Ca4N2ClI (P-6m2), at p = 2 GPa by LDA → calculated minimum vertical band gap 2.370 eV
YNi3Au2 (P6/mmm) by PBEsol (remark: without LO-TO splitting) → top zone-centre optical mode 269 cm^-1
Cd2CaSb2 (P-3m1), at p = 4 GPa by PBEsol (remark: doubtful) → orientation-averaged phonon thermal conductivity at 300 K 2.284 W/(m K), phonon thermal conductivity κ_ph in the plane normal to c at 300 K 2.319 W/(m K), c-axis κ_lat at 300 K 2.213 W/(m K), isotropic average of the lattice thermal conductivity tensor at 300 K in the absence of isotopic disorder 2.295 W/(m K) [expt.: Cd2CaSb2 (P-3m1) at ambient pressure: thermal conductivity 1.06 W/(m K) (295 K, less the electrons' part, measured total less a negligible Wiedemann-Franz part)]
PdWNbZr (Immm) by r2SCAN+D3(BJ)-ATM → volume per atom 17.2 Å3/atom
PdFe4Zr (F-43m) by HISS → volume per atom 14.6 Å3/atom
Ga2In2PSb3 (P3m1) by PET-MAD-S 1.6 (machine-learned potential) (remark: without LO-TO splitting) → top zone-centre optical mode 328 cm^-1
RhRb3H6 (Fm-3m), -1.6% uniaxial strain parallel to [110] by HSE06 → calculated bandgap energy 4.60 eV
CoSi (Pnma), +1.2% biaxial strain in the (001) plane by MACE-MPA-0 (machine-learned potential) (remark: without LO-TO splitting) → top zone-centre optical mode 368 cm^-1 [expt.: unstrained CoSi (P213): highest zone-centre phonon 420 cm⁻¹ (single crystal, infrared reflectivity)]
Cu2RhMg (P4/mmm) by PBEsol → elastic tensor component C13 123.7 GPa, elastic tensor component C33 192.7 GPa, elastic tensor component C44 96.44 GPa, polarization-averaged intraband plasma energy 5.496 eV, intraband plasma frequency ω_p (E ∥ ab) 5.607 eV, Drude ħω_p (c-axis component) 5.268 eV
WSc6O12 (R-3), sheared by +5.4% between the [1-100] and [0001] axes by r²SCAN → strain energy E_s 10.33 meV atom⁻¹, τ 5.411 GPa
GaCd2CuTe4 (I-4) by r²SCAN → CBM effective mass 0.07 m_0
silver metaborate (C2/c) by rVV10 → volume per atom 12.5 Å3/atom